DFT results

We ran LDA on BaZn (Pm-3m) and found that its V/N is 27 Å³/atom. We ran HSE06 on Cu2S3Sn (Imm2) (+2% biaxial strain in the (001) plane) and found that its total energy per atom referenced to zero strain is 3.880 meV atom⁻¹ and its ⟨σ_∥⟩ (tension positive) is 1.521 GPa. When AlNiPSe (R3m) is calculated with HSE06 (remark: doubtful: it relaxed to a cell whose proportions differ from the given one's by over 8%), the D(E) averaged from about 0.2 eV below to about 0.2 eV above E_F is 0.436 states/eV per atom and the average Fermi velocity is 5.116 10⁵ m/s. We ran rVV10 on Hf2SeTe5Zr (P3m1) (at 4 GPa) and found that its D(E) averaged from about 0.2 eV below to about 0.2 eV above E_F is 0.296 states/eV per atom. We ran SevenNet-l3i5 (machine-learned potential) on InPO2 (R-3m) (remark: doubtful: it relaxed to a cell whose proportions differ from the given one's by over 8%) and found that its Hill shear modulus is 27.58 GPa, its modulus of elasticity (Hill average) is 76.08 GPa, its elastic tensor component C11 is 109.2 GPa, its elastic tensor component C12 is 65.33 GPa, its elastic tensor component C13 is 112.5 GPa and its elastic tensor component C33 is 339.1 GPa. We ran PBEsol on AlB4Re (P6/mmm) (remark: without LO-TO splitting) and found that its highest optical phonon frequency at Γ is 865 cm^-1. When Z phase (CrNTa) (+1% biaxial strain in the (100) plane) is calculated with r2SCAN-L, the V/N is 11 Å³/atom. We ran EAM (force field) on Cu3Au-type Cu3Pt (at 3 GPa) and found that its frequency of the lowest Γ-point optical mode (negative values denote imaginary frequencies) is 148.3 cm^-1. As measured, GeTe (Fm-3m) has a volume of 27.27 Å³/atom (diffraction). We ran r2SCAN+rVV10 on β-GeTe and found that its V/N is 26 Å³/atom. We ran HSE06 on CsH6InRu (P312) and found that its computed E_gap is 3.3 eV. When AlSSbSi (P3m1) is calculated with PBEsol0, the computed E_gap is 2.0 eV. When ordered Ge0.5Si0.5C (P-6m2) (+1.5% uniaxial strain along [1-100], other dimensions held) is calculated with r2SCAN+D3(BJ), the computed E_g^dir is 1.851 eV. When Ca2SSe2Sn (Imm2) (+2.25% biaxial strain in the (001) plane) is calculated with rSCAN, the total energy per atom referenced to zero strain is 8.120 meV atom⁻¹ and the ⟨σ_∥⟩ (tension positive) is 2.221 GPa. When CoRuY4 (I422) (on the lattice of Sc4RuCo) is calculated with r²SCAN, the D(E) averaged from about 0.2 eV below to about 0.2 eV above E_F is 0.978 states/eV per atom. When TiAgGa2 (P4/mmm) is calculated with MACE-MPA-0 (machine-learned potential) (remark: without LO-TO splitting), the highest optical phonon frequency at Γ is 199 cm^-1. We ran SCAN+rVV10 on FrLaS2 (P63/mmc) and found that its formation enthalpy is -2.2 eV atom⁻¹. We ran PET-OMat-S (machine-learned potential) on Mn2N (P63/mmc) (at 4 GPa) and found that its frequency of the lowest Γ-point optical mode (negative values denote imaginary frequencies) is 170.2 cm^-1. When GaSbSe4 (P-42c) is calculated with HSE06+D3, the ρ is 4.332 g/cm^3, the mean NN distance is 2.442 Å, the lattice parameter along the a axis is 6.448 Å, the c-axis lattice parameter is 9.356 Å and the average Sb-site bond length (4 nearest neighbors) is 2.495 Å. We ran SevenNet-0 (machine-learned potential) on F6RhY (R-3) and found that its B_0 is 23 GPa. We ran r²SCAN on ordered Ga0.75Al0.25Sb0.25As0.75 (P3m1) and found that its frequency of the lowest Γ-point optical mode (negative values denote imaginary frequencies) is 44.92 cm^-1. We ran PBEsol+DMFT on F6GaInMn (P312) (+3% biaxial strain in the (0001) plane) and found that its largest local d moment surviving at long times in the paramagnet is 4.928 Bohr magnetons and its maximum instantaneous local moment of a d shell is 4.935 Bohr magnetons. When V2W (I4/mmm) (on the lattice of Nb2W) is calculated with HSE06, the D(E) averaged from about 0.2 eV below to about 0.2 eV above E_F is 1.167 states/eV per atom and the average Fermi velocity is 3.804 10⁵ m/s. We ran HSE06 on Mg4Se3Te (Cm) and found that its computed E_gap is 2.9 eV. When Cu2Pd2Zn (I4/mmm) is calculated with HSE06, the D(E) averaged from about 0.2 eV below to about 0.2 eV above E_F is 0.192 states/eV per atom, the Hill shear modulus is 50.14 GPa, the modulus of elasticity (Hill average) is 134.7 GPa, the elastic tensor component C11 is 189.4 GPa, the elastic tensor component C12 is 111.0 GPa and the elastic tensor component C13 is 132.2 GPa.